Simulation summary

Experiment gives unstrained VS2 (P-3m1) a highest zone-centre phonon of 390 cm⁻¹ (powder, 5 K, far-infrared absorption in a CsI pellet). rhombohedral VS2 (space group R-3m) (-1.6% biaxial strain parallel to (0001)) was studied in r2SCAN+D3(BJ) (remark: without LO-TO splitting), where its highest Γ-point phonon frequency equals 468 1/cm.
hexagonal TiNiGe (space group P-6m2) (using the TiIrGe cell parameters) was studied in r²SCAN (remark: without LO-TO splitting), where its highest Γ-point phonon frequency equals 227 1/cm.
Within PBEsol, Ca2Cu2In (space group Immm) (remark: without LO-TO splitting) is found to have a highest Γ-point phonon frequency of 196 1/cm.
Within PET-OMat-S (machine-learned potential), triclinic Cs3CuF6 (space group P-1) (pressurized to 4 GPa) (remark: without LO-TO splitting) is found to have a highest Γ-point phonon frequency of 478 1/cm.
monoclinic Ba2LaTaO6 (space group C2/m) (pressurized to 2.5 GPa) was studied in PBEsol (remark: without LO-TO splitting), where its highest Γ-point phonon frequency equals 786 1/cm.
Within PBEsol, monoclinic ordered Ti2P0.5As0.5Bi (space group P2/m) (remark: without LO-TO splitting) is found to have a highest Γ-point phonon frequency of 443 1/cm.
monoclinic NaTe (space group C2/m) was studied in PBEsol (remark: without LO-TO splitting), where its highest Γ-point phonon frequency equals 175 1/cm.
Within r²SCAN, triclinic ordered Cd0.5Hg0.5InF5 (space group P-1) (remark: without LO-TO splitting) is found to have a highest Γ-point phonon frequency of 555 1/cm.